DFT results

Calculations on interstitial H in β-Ge3N4 (P63/m) (in the growth that favours it most) with r2SCAN with HSE06 band edges yield an E$_{form}$ (E$_F$ at midgap) of 0.67 eV. With r²SCAN, we obtain for the (101) face of YAu$_2$ (I4/mmm) (Au termination above Y) a mean of the two principal surface stresses (tension positive) of 0.1 N/m. Calculations on a Sm-for-Ca substitution in post-titanite CaGe$_2$O$_5$ with HSE (remark: 4f levels left out) yield a (0/+) defect level above the top of the valence band of 4.83 eV and a donor ionization energy (0/+) of 0.04 eV. With r2SCAN+rVV10, we obtain for the (001) surface of HgIn4Te3 (Pmn21) (ending in In over HgTe3 and, on the other side, ending in 3 In over HgTe3) a surface energy γ̄ (mean of top and bottom surfaces) of 0.31 J/m2 and a mean surface stress (f$_{xx}$ + f$_{yy}$)/2 (tension positive) of 0.1 N/m. With r2SCAN+U, we obtain for BaY$_2$NiO$_5$ (Immm) a cell volume per atom of 14 Å3/atom. Experimentally, it has a volume of 13.63 Å³/atom (294 K, diffraction). Calculations on the (001) face of Pb$_3$SI$_3$Br (P2$_1$/m) (I termination above Pb, from the bulk band edges) with HSE yield an E$_{vac}$ − E$_{VBM}$ of 6.0 eV. With r²SCAN, we obtain for BaTi5O11 (P21/c) an E$_{hull}$ of 1 meV/atom, a cohesive energy of 6.71 eV per atom and a mass density of 4.55 g/cm^3. In experiments on it, the density is 4.58 g/cm³ (monoclinic, calculated from X-ray cell). Calculations on the (001) surface of LiMo2SbO8 (C2/c) (ending in half a plane of LiO2 over O, from the bulk band edges) with HSE yield an electron affinity of 5.2 eV.